Simulation summary

compound & symmetry & system & observed & method & result \\
\hline
FeIrNi$_{2}$ & Pmm2 & +1.5% uniaxial strain parallel to [010] & - & MACE-MPA-0 (machine-learned potential) & volume per atom 12.3 Å³ per atom \\
C15 LaIr$_{2}$ & - & - & a = 7.688 Å (C15 Cu2Mg type) & DFT (PBE) & cell parameter a 7.736 Å; ρ$_{calc}$ 15.02 g cm⁻³; mean nearest-neighbour distance 2.892 Å; shortest center-to-vertex distance in the Ir coordination polyhedron 2.735 Å; longest Ir–neighbour distance in the first coordination sphere 2.735 Å \\
PbZnTe2 & R-3m & - & - & DFT (PBEsol) & ΔE$_{f}$ -0.24 eV atom⁻¹ \\
MoVSe$_{4}$ & Cmmm & - & - & DFT (PBE) & volume per atom 21.2 Å³ per atom \\
Hf$_{5}$C$_{2}$N$_{3}$ & C2/m & -1.5% equibiaxial strain in (001) & - & DFT (PBE) & volume per atom 11.8 Å³ per atom \\
NbW$_{3}$S$_{8}$ & Pmm2 & - & - & LAK & N(E) within ~0.4 eV of E$_{F}$ 0.207 states/eV per atom \\
CoVSi$_{4}$ & R$\bar{3}$m & - & - & PET-OMat-S (machine-learned potential) & ΔE$_{f}$ -0.28 eV atom⁻¹ \\
NaMgAs & P4/nmm & - & volume = 23.18 Å³/atom (diffraction) & PET-OMAD-S (machine-learned potential) & volume per atom 22.8 Å³ per atom \\
Na$_{2}$MnTiF$_{8}$ & I$\bar{4}$ & - & - & PBE+U & volume per atom 13.0 Å³ per atom \\
Mg$_{2}$ZnAs$_{2}$ & I4/mmm & - & - & DFT (PBEsol) & lowest zone-centre optic mode frequency (negative when imaginary) -27.07 cm⁻¹ \\
TiVO$_{4}$ & Cm & - & - & DFT (PBE) & cell parameter a 12.12 Å; unit-cell edge length b 3.750 Å; unit cell dimension c 6.538 Å; ρ$_{calc}$ 3.797 g cm⁻³; mean nearest-neighbour distance 1.832 Å; β (conventional cell) 106.6 ° \\
MgLu$_{2}$Ga & Fm$\bar{3}$m & keeping the MgLu$_{2}$Al lattice & - & r2SCAN+rVV10 & calculated band gap 0.00 eV \\
Pb$_{2}$ZrSnO$_{6}$ & P4mm & - & - & DFT (PBEsol) & calculated band gap 2.30 eV \\
SrSnTi$_{2}$Se$_{6}$ & P4/mmm & - & - & DFT (PBE) & volume per atom 25.1 Å³ per atom \\
InGaAl2O6 & Cm & -0.5% biaxial strain in the (001) plane & - & DFT (LDA) & cell parameter a 11.30 Å; unit-cell edge length b 2.969 Å; unit cell dimension c 6.204 Å; ρ$_{calc}$ 5.526 g cm⁻³; mean nearest-neighbour distance 1.870 Å; shortest center-to-vertex distance in the O coordination polyhedron 1.739 Å \\
La$_{2}$ScAlO$_{6}$ & R$\bar{3}$ & +1.6% equibiaxial strain in (0001) & - & DFT (PBEsol) & directionally averaged hole effective mass (harmonic mean) 0.984 mₑ; strain energy 6.691 meV atom⁻¹; mean in-plane normal stress in the tension-positive convention 5.815 GPa \\